Simulation summary

Formula	Space group	System	Theory	Remark	Result	observed
hexagonal Mg₂SbTe₂	P6₃/mmc, No. 194	-	optB88-vdW	doubtful	density of states within about 0.2 eV of the Fermi level 0.845 states/eV per atom	-
WMoS₂Se₂	-	two-dimensional structure, in-plane εxx = εyy = -0.8%	HSE06	-	electron affinity 3.49 eV	-
tetragonal In₄GaAs₅	I-4m2, No. 119	-	PBE	-	elastic constant C44 35.08 GPa; Poisson's ratio (Hill average) 0.272; Vickers hardness (empirical estimate) 4.076 GPa; longitudinal speed of sound in a polycrystal 4.039 km/s; transverse speed of sound in a polycrystal 2.260 km/s; elastic Debye temperature 245.5 K	-
hexagonal Sc₃Co₁₃B₂	P6/mmm, No. 191	-	PBE	-	largest spin moment on one atom 1.610 μB	-
cubic Cs₂NaAlCl₆	Fm-3m, No. 225	-	r²SCAN	doubtful	hole mass (harmonic mean over directions) 1.734 m_e	-
orthorhombic ZrPbTe₄	Cmc2₁, No. 36	-	PBE+D3(BJ)	-	volume 31.0 Å³ per atom	-
orthorhombic palladium monosilicide	-	P = 1.5 GPa	PBEsol	-	lattice constant a 5.530 Å; lattice constant b 3.439 Å; lattice constant c 6.063 Å; density 7.747 g/cm³; mean distance to the nearest neighbour 2.426 Å; shortest distance from Pd to another atom 2.426 Å	PdSi (MnP type, Pnma) at ambient pressure: density = 7.693 g/cm³ (X-ray density); PdSi (Pnma): a = 5.599, b = 3.381, c = 6.133 Å (diffraction, on the paper's own axes)
monoclinic PbWSe₄	P2/m, No. 10	-	LDA	-	formation energy -0.24 eV per atom	-
orthorhombic CaCuOS	Pmmm, No. 47	P = 3 GPa	PBE	-	longest distance from Cu to its first shell of neighbours 2.201 Å; change in volume -4.029 %	-
orthorhombic CoPt₂Cu	Pmmm, No. 47	-	MACE-MPA-0 (machine-learned potential)	-	formation energy -0.12 eV per atom	-
orthorhombic WMo	Cmme, No. 67	+1.5% isotropic strain within the (001) plane	PBE	-	density of states within about 0.2 eV of the Fermi level 0.548 states/eV per atom; mean Fermi velocity 7.431 10⁵ m/s; energy relative to the unstrained cell 10.20 meV/atom; mean in-plane stress, positive in tension 6.546 GPa	-
monoclinic CdMg₃F₈	C2/m, No. 12	-	GLLB-SC	-	calculated band gap 9.34 eV	-
Co4B3	C2/c	-0.5% uniaxial strain along [100]	PBEsol	-	density of states within about 0.4 eV of the Fermi level 0.918 states/eV per atom; spin polarisation near the Fermi level -18.59 %; largest spin moment on one atom 0.242 μB; energy relative to the unstrained cell 0.201 meV/atom; uniaxial stress, positive in tension -1.761 GPa	-
orthorhombic FePdNi	Imm2, No. 44	-	MACE-MPA-0 (machine-learned potential)	-	volume 13.0 Å³ per atom	-
MoPt2-type VPt2	Immm	-	MEAM (force field)	-	volume 14.4 Å³ per atom	volume = 14.39 Å³/atom (diffraction)
monoclinic scandium aluminate (ScAlO₃)	C2/c, No. 15	-	MACE-MPA-0 (machine-learned potential)	-	formation energy -3.32 eV per atom	-
zinc-blende SnGe	-	-	PBEsol	-	volume 28.6 Å³ per atom	-
trigonal CrTi₄NbN₆	P-3m1, No. 164	-1% uniaxial deformation along [0001]	PET-OMat-S (machine-learned potential)	-	volume 9.7 Å³ per atom	-
Mg₂SiSe₆S	-	two-dimensional structure, in-plane εxx = εyy = -1.5%	HSE06	doubtful: the cells may differ in a second way, such as a distortion that only some of them made, so their differences needn't come from the stated change	calculated smallest direct gap 1.893 eV	-
cubic TiCo₂Be	Fm-3m, No. 225	-	PBE	-	calculated band gap 0.00 eV	-
tetragonal AgIn₂Sn₂	I4/mmm, No. 139	+2% uniaxial deformation along [110]	PET-OMAD-S (machine-learned potential)	-	energy relative to the unstrained cell 0.570 meV/atom; uniaxial stress, positive in tension 0.370 GPa	-
Ge7Si	Pmm2	-1.5% biaxial strain in the (100) plane	PBEsol	-	longest distance from Si to its first shell of neighbours 2.412 Å; strain normal to the (100) plane 0.776 %	-
CoAg3	Cmmm	-	SevenNet-0 (machine-learned potential)	without LO-TO splitting	highest zone-center phonon 212 cm⁻¹	-
Al3NPSb	Cm	+1.5% uniaxial strain along [100]	r²SCAN	-	density of states within about 0.2 eV of the Fermi level 0.143 states/eV per atom; energy relative to the unstrained cell 2.102 meV/atom; uniaxial stress, positive in tension 2.324 GPa	-